In the lab, NiS2 (Pa-3) shows an ordered moment of 1.17 μB (for Ni, 4.2 K, neutron powder diffraction). We ran PBEsol with its own U and V on pyrite-type NiS2 (Pa-3) (on the r2SCAN structure) and found that its Ni spin magnetic moment m_s is 1.48 Bohr magnetons. In experiments on Nb3Sn (Pm-3n), the Young's modulus is 130 GPa (A15, polycrystal, 300 K, reacted layer, about 1-2 at.% Cu, slightly Sn-poor, vibrating reed), the C11 is 253.8 GPa (single crystal, 300 K, 24.5 at.% Sn, ultrasonic) and the C12 is 112.4 GPa (single crystal, 300 K, ultrasonic velocity). When A15 Nb3Sn is calculated with RPBE, the polycrystalline shear modulus G is 27.2 GPa, the tensile modulus (isotropic) is 77.0 GPa, the ν (polycrystalline) is 0.418, the c11 is 203 GPa, the c12 is 132 GPa and the c13 is 132 GPa. When HfN (Fm-3m) is measured, the formation enthalpy is -368.84 kJ/mol (298 K). We ran r²SCANh on rock salt HfN (Fm-3m) and found that its E_f is -1.9 eV atom⁻¹. As measured, YAu (Pm-3m) has a volume of 22.54 Å³/atom (diffraction). We ran r²SCAN+D4 on CsCl-type YAu and found that its mean atomic volume is 23 Å³/atom. We ran RPBE on monoclinic Ba6SbB3S12 (P21/c) (remark: it relaxed far from the starting structure) and found that its a-axis length is 13.369 Å, its unit-cell edge length b is 21.617 Å, its lattice parameter c is 8.819 Å and its angle β between lattice vectors a and c is 102.77 deg. Experimentally, RbAuI3 (C2/m) has a volume of 40.85 Å³/atom (295 K, diffraction). We ran vdW-DF3-opt2 on monoclinic RbAuI3 (C2/m) and found that its mean atomic volume is 39 Å³/atom. When Co3O4 (Fd-3m) is calculated with rVV10 (remark: in its own antiferromagnetic order), the magnetization M is 0.0 μB/atom. We ran revPBE on pyrochlore La2Hf2O7 (remark: the highest polar mode's) and found that its zone-centre transverse optical phonon frequency is 464 cm^-1. In experiments on Li2B4O7 (I41cd), the C11 is 135.3 GPa, the C12 is 0.5 GPa (single crystal) and the C13 is 30 GPa (single crystal). We ran DFT-LDA on Li2B4O7 (I41cd) and found that its polycrystalline shear modulus G is 45.2 GPa, its tensile modulus (isotropic) is 99.2 GPa, its ν (polycrystalline) is 0.0965, its c11 is 132 GPa, its c12 is -6.4 GPa and its c13 is 24.2 GPa. When LiF (Fm-3m) is measured, the refractive index is 1.392 (at 632.8 nm). When B1 LiF (at the r2SCAN+D4 geometry) is calculated with r²SCAN (remark: of the electrons alone, at long wavelengths), the n is 1.41 and the birefringence is 0.000. We ran r²SCAN+rVV10 with independent particles and HSE06's gap, where absorption reaches 1 per μm on cubic Cs2SnBr6 (at the r2SCAN+rVV10 geometry) and found that its computed optical gap E_opt is 2.77 eV. We ran PBE0 on monoclinic GaTe (remark: of the electrons alone, at long wavelengths) and found that its n is 2.64 and its birefringence is 0.620. Measurements on Ni3V2O8 (Cmce) find a bulk modulus of 139 GPa (orthorhombic, kagome staircase, 298 K, third-order Birch-Murnaghan fit, hydrostatic data to 7.6 GPa, high-pressure powder XRD). When orthorhombic Ni3V2O8 (Cmce) is calculated with r²SCAN0, the B_0 is 151 GPa. In the lab, CsLiSO4 (Pnma) shows a volume of 16.19 Å³/atom (diffraction). When orthorhombic CsLiSO4 (Pnma) is calculated with optB88-vdW, the mean atomic volume is 16 Å³/atom. When FeSb2S4 (Pnma) is measured, the Debye temperature is 247 K (orthorhombic berthierite, ceramic, calorimetric, heat capacity below 6 K). When berthierite (FeSb2S4) is calculated with revPBE (remark: it relaxed far from the starting structure), the longitudinal sound velocity is 2.09 km s⁻¹, the transverse elastic wave velocity is 1.60 km s⁻¹ and the Debye temperature (Θ_D) is 166 K. We ran rev-vdW-DF2 on D88 Ti5Si3 and found that its Ti spin magnetic moment m_s is 0.00 Bohr magnetons. In experiments on CaGeO3 (Pnma), the volume is 10.32 Å³/atom (diffraction). We ran rVV10 on CaGeO3 perovskite (Pnma) and found that its mean atomic volume is 11 Å³/atom. When TiNi (Pm-3m) is measured, the C44 is 40 GPa (B2). When CsCl-type TiNi is calculated with revPBE+D3, the c33 is 195 GPa, the c44 is 61.7 GPa and the c66 is 61.7 GPa. Measurements on InGaO3 (P63/mmc) find a = 3.31, c = 12.039 Å (database record of J. Inorg. Nucl. Chem. 30). When InGaO3 II is calculated with BEEF-vdW, the a-axis length is 3.376 Å and the lattice parameter c is 12.262 Å. In the lab, Ca2MgSi2O7 (P-421m) shows a bulk modulus of 93.5 GPa (powder, synchrotron X-ray diffraction). We ran revTPSS on melilite-type Ca2MgSi2O7 and found that its B_0 is 90 GPa. In experiments on ZnTe (F-43m), the zone-centre LO phonon is 206 cm⁻¹ (zincblende, single crystal, 298 K, Raman scattering). We ran HSEsol on zinc blende ZnTe and found that its highest vibrational frequency at Γ including longitudinal-transverse optical splitting is 210 cm^-1 and its LO phonon frequency at Γ is 210 cm^-1. Experimentally, HgCl2 (Pnma) has a band gap of 4.4 eV. We ran r²SCAN on orthorhombic HgCl2 (Pnma) and found that its computed smallest direct gap is 3.26 eV. When triclinic NaCaB5O6(OH)6·5H2O (P-1) is calculated with DFT-LDA, the computed E_gap is 5.4 eV. In the lab, SrCO3 (Pnma) shows a volume of 12.76 Å³/atom (diffraction). We ran r²SCAN+rVV10 on strontianite (SrCO3) and found that its mean atomic volume is 13 Å³/atom. In the lab, Cu2ZnGeSe4 (I-4) shows a band gap of 1.38 eV (powder, diffuse reflectance). When tetragonal Cu2ZnGeSe4 (I-4) (based on the r2SCAN crystal structure) is calculated with r²SCAN0, the computed E_gap is 1.9 eV. Experimentally, GdPd3 (Pm-3m) has a volume of 16.98 Å³/atom (diffraction). When cubic GdPd3 (Pm-3m) is calculated with GGA-PBE, the mean atomic volume is 18 Å³/atom. When hexagonal K2ReH9 (P-62m) (based on the r2SCAN crystal structure) is calculated with HSE, the computed E_gap is 6.4 eV. When cubic BaB6 (Pm-3m) is calculated with MS2, the B_0 is 155 GPa. We ran r²SCAN+D4 on WAl4 (Cm) and found that its a-axis length is 5.226 Å, its unit-cell edge length b is 17.633 Å, its lattice parameter c is 5.182 Å and its angle β between lattice vectors a and c is 99.69 deg. As measured, CaB6 (Pm-3m) has a band gap of 1.15 eV (cubic hexaboride, single crystal, ARPES combined with RIXS and x-ray absorption). When cubic CaB6 (Pm-3m) is calculated with PBE0, the computed smallest direct gap is 1.05 eV. When MgAgAs-type ErPdSb is calculated with OFR2, the c33 is 166 GPa, the c44 is 54.3 GPa and the c66 is 54.3 GPa. We ran PBE+D3 on tetragonal NdAlGe (I41md) and found that its longitudinal sound velocity is 5.10 km s⁻¹, its transverse elastic wave velocity is 3.07 km s⁻¹ and its Debye temperature (Θ_D) is 361 K.